lead tin titanium oxide Pb₂SnTiO₆ (#225) by DFT (PBEsol) => hole conductivity effective mass (directional harmonic mean) 0.527 m_0
ScAlN2 (R3m), -0.75% biaxial strain in the (10-10) plane by mBJ (remark: doubtful: the k-points may have missed a band edge, or a crossing of bands) => hole conductivity effective mass (directional harmonic mean) 2.442 m_0
PbZnSeTe (#160) by DFT (PBEsol) => hole conductivity effective mass (directional harmonic mean) 0.507 m_0
LaBiSc2O6 (P4/mmm) by DFT (r2SCAN) (remark: doubtful) => hole conductivity effective mass (directional harmonic mean) 1.610 m_0
ordered ZnS₀.₂₅Se₀.₅Te₀.₂₅ (#25), +1% strain applied along the [100] axis by DFT (PBE) => hole conductivity effective mass (directional harmonic mean) 0.253 m_0
cesium copper chloride CsCu₂Cl₃ (#63) by DFT (PBE) (remark: doubtful) => hole conductivity effective mass (directional harmonic mean) 3.796 m_0
ordered Ge₀.₅Si₀.₅O₂ (#150), pressurized to 9 GPa by SCAN => hole conductivity effective mass (directional harmonic mean) 1.606 m_0
Rb2HgF4 (I4/mmm) by AM05 => hole conductivity effective mass (directional harmonic mean) 0.843 m_0
magnesium aluminum nitride Mg₃Al₂N₄ (#15), +3% (100) biaxial strain, out-of-plane dimension fixed by DFT (PBE) (remark: doubtful) => hole conductivity effective mass (directional harmonic mean) 0.659 m_0
cubic perovskite lead hafnium oxide, pressurized to 6 GPa by DFT (LDA) (remark: doubtful) => hole conductivity effective mass (directional harmonic mean) 0.460 m_0
GaScBN₃ (#156) by DFT (PBE) => hole conductivity effective mass (directional harmonic mean) 0.686 m_0
ordered Sn₀.₂Ge₀.₈Se₀.₂Te₀.₈ (#8), +2% (010) biaxial strain, out-of-plane dimension fixed by DFT (PBEsol) (remark: doubtful: the gap is so narrow that the bands may be inverted) => hole conductivity effective mass (directional harmonic mean) 0.113 m_0
Cd3HgS2Se2 (Pmm2) by PBE+D3(BJ) => hole conductivity effective mass (directional harmonic mean) 0.141 m_0, G_VRH 14.10 GPa, E_VRH 38.94 GPa, ν_VRH 0.380, polycrystalline longitudinal sound velocity 3.543 km/s
yttrium lutetium tantalum oxide YLuTa₂O₈ (#5), +2.4% (001) biaxial strain, out-of-plane dimension fixed by DFT (PBE) => hole conductivity effective mass (directional harmonic mean) 1.827 m_0, E(ε) − E(0) 12.41 meV per atom, average in-plane stress (tensile positive) 6.548 GPa
CdMgGa4O8 (F-43m), +1% biaxial strain in the (001) plane by DFT (PBEsol) (remark: doubtful) => hole conductivity effective mass (directional harmonic mean) 1.026 m_0
cubic perovskite lead metastannate by WC (remark: doubtful) => hole conductivity effective mass (directional harmonic mean) 1.408 m_0
GaAl3O6 (Cm), +1% uniaxial strain along [100] by WC => hole conductivity effective mass (directional harmonic mean) 4.195 m_0
rhombohedral molybdenum(IV) sulfide, (0001)-plane biaxial strain: -1% by PBE+D3(BJ) => hole conductivity effective mass (directional harmonic mean) 0.738 m_0, E(ε) − E(0) 3.312 meV per atom, average in-plane stress (tensile positive) -2.931 GPa; vs experiment: unstrained MoS2 (2H, P63/mmc): hole mass = 0.8 m_e (in the basal plane, 20 K, ARPES)
Sc₃C₂I (#164) by WC (remark: doubtful: the gap is so narrow that the bands may be inverted) => hole conductivity effective mass (directional harmonic mean) 0.354 m_0
ScInSi2O7 (C2), at 3 GPa by DFT (PBEsol) => hole conductivity effective mass (directional harmonic mean) 2.172 m_0
ordered Sc₀.₅In₀.₅N (#123) by r2SCAN+rVV10 (remark: doubtful) => hole conductivity effective mass (directional harmonic mean) 0.529 m_0
Al2PAs (Cm) by DFT (r2SCAN) => hole conductivity effective mass (directional harmonic mean) 0.316 m_0
alpha-gallia, +2% [0001] uniaxial strain, lateral dimensions fixed by DFT (PBEsol) => hole conductivity effective mass (directional harmonic mean) 1.323 m_0, E(ε) − E(0) 3.837 meV per atom, longitudinal stress in uniaxial tension (+) or compression (−) 6.694 GPa
strontium lead titanium oxide SrPbTi₂O₆ (#123) by DFT (PBEsol) (remark: doubtful) => hole conductivity effective mass (directional harmonic mean) 1.436 m_0
LiNbO₃ (LN) (#12), +0.5% strain applied along the [010] axis by r2SCAN+rVV10 (remark: doubtful) => hole conductivity effective mass (directional harmonic mean) 1.472 m_0
cesium scandium niobium oxide CsScNb₂O₇ (#123) by DFT (PBEsol) (remark: doubtful) => hole conductivity effective mass (directional harmonic mean) 1.294 m_0
KHF₂ (potassium hydrogen fluoride) (#140), +1.5% strain applied along the [100] axis by DFT (PBE) => hole conductivity effective mass (directional harmonic mean) 4.781 m_0
lutetium yttrium aluminum oxide LuYAl₂O₆ (#155) by DFT (PBE) => hole conductivity effective mass (directional harmonic mean) 0.896 m_0
monoclinic InGaO₃ (#12), (010)-plane biaxial strain: +4.5% by DFT (PBEsol) (remark: doubtful) => hole conductivity effective mass (directional harmonic mean) 5.023 m_0
WSSe, freestanding sheet, uniaxial Δa/a0 = +4% at fixed transverse dimensions, with a the shortest lattice vector by GFN1-xTB (tight binding) (remark: doubtful) => hole conductivity effective mass (directional harmonic mean) 0.707 m_0
ordered Al₀.₅Ga₀.₅P₀.₇₅As₀.₂₅ (#6) by DFT (PBE) => hole conductivity effective mass (directional harmonic mean) 0.289 m_0
In2GaBN4 (Pm) by DFT (PBEsol) => hole conductivity effective mass (directional harmonic mean) 0.261 m_0